Computed values

Ba2AlBiO6 [Fm-3m] / TASK (remark: doubtful) / harmonic mean of the directional hole effective masses: 1.032 mₑ
ordered ZrS0.5Se0.5Te [P3m1] / r2SCAN+rVV10 (remark: without LO-TO splitting) / highest Γ-point phonon frequency: 291 cm-1
CdHg5Te6 [P31m] / DFT (r2SCAN) / formation energy: -0.25 eV per atom
Mn2AlB2 MAB phase, +1% biaxial strain in the (001) plane / BEEF-vdW / electronic DOS in a window of about ±0.2 eV centered on the Fermi energy: 0.488 states/eV per atom / spin polarisation in the vicinity of the Fermi level: 25.83 % / largest atomic spin magnetic moment: 0.427 μ_B / energy relative to the unstrained structure: 2.895 meV per atom / average in-plane stress (σxx + σyy)/2 (tensile > 0): 5.150 GPa; vs experiment: unstrained Mn2AlB2 (Cmmm): ordered moment = 0.71 μB (for Mn, 1.6 K, neutron powder diffraction)
ZrCuSn [P63mc], +1% biaxial strain in the (0001) plane / DFT (PBEsol) / electronic DOS in a window of about ±0.2 eV centered on the Fermi energy: 0.361 states/eV per atom / energy relative to the unstrained structure: 2.487 meV per atom / average in-plane stress (σxx + σyy)/2 (tensile > 0): 2.302 GPa
TiW5Sb2 [P-4m2] / hybrid DFT (HSE06) / volume: 16.5 A^3/atom
Tl3IBr2 [Immm] / DFT (r2SCAN) / density ρ: 6.304 g/cm^3 / average nearest-neighbor distance: 3.344 Å / cell length a: 4.814 Å / b: 6.836 Å / length of lattice vector c: 14.40 Å / average I-site bond length (6 nearest neighbors): 3.484 Å
ordered Y2Hf0.5Zr0.5N3 [C2/m] / hybrid DFT (HSE06) / formation energy: -1.84 eV per atom
YTi3 [P63/mmc], on the lattice of YZr3 / HISS / electronic DOS in a window of about ±0.2 eV centered on the Fermi energy: 0.886 states/eV per atom
CaMgH2N2 [Pnnm] / DFT (r2SCAN) / formation energy: -0.72 eV per atom
ScYS3 [R3c] / PET-OMat-S (machine-learned potential) / incompressibility: 73 GPa
NaIn3P2Te2 [P-4m2] / HISS / volume: 30.8 A^3/atom
ordered Sn0.4Si0.6 [R3m] / DFT (PBEsol) (remark: without LO-TO splitting) / highest Γ-point phonon frequency: 452 cm-1
Ta4CuAg2 [Cmmm] / DFT (PBEsol) / Debye characteristic temperature from elastic data: 305.9 K
Ag2ZnHfTe4 [I-4] / hybrid DFT (HSE06) / formation energy: -0.49 eV per atom
Ba2CoAl [R3m], on the lattice of Ba2CoGa / DFT (r2SCAN) / electronic DOS in a window of about ±0.2 eV centered on the Fermi energy: 1.149 states/eV per atom / mean magnitude of the group velocity on the Fermi surface: 2.068 10⁵ m/s
rock-salt CdO / rev-vdW-DF2 (remark: without LO-TO splitting) / highest Γ-point phonon frequency: 257 cm-1; vs experiment: highest zone-centre phonon = 262 cm⁻¹ (rocksalt, infrared measurements)
powellite (CaMoO4) / PET-MAD-S 1.6 (machine-learned potential) / volume: 13.0 A^3/atom; vs experiment: volume = 12.98 Å³/atom (diffraction)
V3Ni2 [I4/mmm] / MEAM (force field) / lowest optical phonon frequency at Γ (imaginary shown as negative): 88.02 cm-1
B2PAs [P-4m2], at 8 GPa / DFT (PBEsol) / volume: 12.0 A^3/atom
Cs2KRbSe2 [P-4m2] / DFT (PBEsol) / harmonic mean of the directional hole effective masses: 2.001 mₑ / Hill shear modulus: 5.44 GPa / Young's modulus (Voigt–Reuss–Hill average): 14.54 GPa / single-crystal elastic constant C11: 21.74 GPa / single-crystal elastic constant C12: 13.05 GPa
Gd3ScO [Pm-3m] / DFT (PBEsol) (remark: not the ground state) / volume: 22.5 A^3/atom
Ti2TaC3 [P-3m1] / hybrid DFT (HSE06) / volume: 10.3 A^3/atom
Ge2SeTe [R3m], +1% biaxial strain in the (0001) plane / LDA+SOC / calculated direct gap Eg,dir: 0.870 eV
Ra2ZnF6 [P-3m1] / DFT (r2SCAN) (remark: doubtful) / harmonic mean of the directional hole effective masses: 3.862 mₑ
BeZn3Te4 [P-4m2], -1.2% biaxial strain in the (100) plane / DFT (PBEsol) / static k value: 10.6
Nb2Cu3Ag [P-6m2] / DFT (r2SCAN) / volume: 14.5 A^3/atom
Y3Pd2Ga [P4/mmm] / DFT (PBEsol) / in-plane ρ0 × λ (⊥ c): 12.82 10⁻¹⁶ Ω m² / c-axis resistivity scaling figure of merit (ρ0λ): 15.64 10⁻¹⁶ Ω m² / Poisson's ratio from the Hill-averaged bulk and shear moduli: 0.324 / polycrystalline longitudinal sound velocity: 4.317 km/s / polycrystalline shear wave velocity: 2.203 km/s / Debye characteristic temperature from elastic data: 265.5 K
Sb3AsO4F4 [P1] / DD-RSH-CAM / calculated electronic band gap: 6.01 eV
ordered Ta0.75Nb0.25CoGe [P-43m], +1% uniaxial strain along [110], other dimensions held / hybrid DFT (HSE06) / calculated direct gap Eg,dir: 1.957 eV / energy relative to the unstrained structure: 1.704 meV per atom / σ (uniaxial, tension positive): 3.611 GPa
KRbCu2ZrTe4 [P2] / DFT (PBEsol) / harmonic mean of the directional hole effective masses: 0.601 mₑ / Hill shear modulus: 14.70 GPa / Young's modulus (Voigt–Reuss–Hill average): 37.15 GPa / Poisson's ratio from the Hill-averaged bulk and shear moduli: 0.264 / polycrystalline longitudinal sound velocity: 2.952 km/s
BaAg3Ga [I4mm] / hybrid DFT (HSE06) / volume: 24.8 A^3/atom